Computed values

We ran optB88-vdW on Ba2BiNbO6 [R3] (remark: doubtful: it includes the strain energy of another functional's geometry) and found that its energy of formation is -2.74 eV per atom.
When MgLa₂SiSe₆ [R3̄] is calculated with SevenNet-0 (machine-learned potential), the elastic constant C11 is 69.65 GPa, the elastic constant C12 is 49.16 GPa, the elastic constant C13 is 21.92 GPa, the elastic constant C33 is 21.63 GPa and the elastic constant C44 is 4.57 GPa.
When Ge₅Si₇C₄ [Pm] (at 15 GPa) is calculated with r2SCAN, the volume is 14.0 Å³ per atom.
We ran WC on B2 CoFe [Pm-3m] and found that its density of states within about 0.2 eV of the Fermi level is 0.814 states/eV per atom, its mean Fermi velocity is 3.690 10⁵ m/s, its spin polarisation near the Fermi level is -61.30 % and its largest spin moment on one atom is 2.748 μB. Experimentally, it has an ordered moment of 3.05 μB (ordered CsCl type, for Fe, approximate).
We ran sX-LDA on cubic trisilver phosphate (+1.6% uniaxial strain along [001]) and found that its calculated smallest direct gap is 1.953 eV and its median energy of the optical transitions is 10.13 eV.
We ran PET-OMat-S+D3(BJ) (machine-learned potential) on CsRb₄CuSb₂ [R3̄m] (+1.5% shear strain between [0001] and [1-100]) and found that its energy relative to the unstrained cell is 0.073 meV/atom and its shear stress is 0.042 GPa.
When hafnium zirconate [P4̄m2] (+1.2% biaxial strain in the (001) plane) is calculated with AM05, the calculated band gap is 3.99 eV.
When Zr₄Fe₂Pt₂SbAs₃ [C2] is calculated with vdW-DF, the calculated band gap is 0.98 eV.
When Y₃GaSe₄S₂ [P1] is calculated with PBE0, the calculated band gap is 3.21 eV.
We ran LDA on NaCdI₃ [R3̄] (+2% biaxial strain in the (0001) plane, other dimensions held) and found that its calculated smallest direct gap is 2.040 eV.
We ran MS0 on Fe2As2N3Br3 [P1] (remark: doubtful) and found that its mean electron mass is 0.50 electron masses.
When OCl2 [I41/amd] (at 1 GPa) is calculated with vdW-DF2, the hole mass (harmonic mean over directions) is 1.688 m_e.
We ran MACE-MPA-0 (machine-learned potential) on Mg₂ZrPbO₆ [R3] and found that its bulk modulus is 140 GPa.
When WMo₂VSe₈ [P3m1] is calculated with HSE06+D3(BJ), the largest spin moment on one atom is 1.160 μB.
When Li₇Sn [P1̄] is calculated with PBEsol, the energy of formation is -0.22 eV per atom.
When PdPt4 [C2/m] is calculated with EAM (force field), the volume is 14.9 Å³ per atom.
When Ti₃MoAl₂ [Cmmm] is calculated with r2SCAN, the density of states within about 0.4 eV of the Fermi level is 0.567 states/eV per atom.
When cadmium difluoride [Pnma] (+1% biaxial strain in the (010) plane) is calculated with BLYP (remark: doubtful), the hole mass (harmonic mean over directions) is 5.804 m_e.
When Ta₃Hf₂W₃ [Immm] is calculated with HISS, the density of states within about 0.2 eV of the Fermi level is 0.608 states/eV per atom.
When Zr₃Ti₃N [P1] (at 4.5 GPa) is calculated with r2SCAN, the longest distance from Zr to its first shell of neighbours is 2.241 Å and the change in volume is -3.464 %.
We ran PBEsol on Ba₃SrGe₂O₆ [P3̄m1] and found that its calculated smallest direct gap is 2.392 eV.
When NiAs-type IrSn [P63/mmc] (at 6 GPa) is calculated with MACE-MPA-0 (machine-learned potential), the volume is 19.3 Å³ per atom. In experiments on IrSn (P63/mmc) at ambient pressure, the volume is 19.05 Å³/atom (diffraction).
We ran HSE06 on Pd₄AuCuSn₂ [Pmmm] (-1.5% biaxial strain in the (001) plane) and found that its volume is 16.0 Å³ per atom.
We ran PET-OMat-S (machine-learned potential) on LaIr₂GaSi [I4mm] and found that its volume is 18.5 Å³ per atom.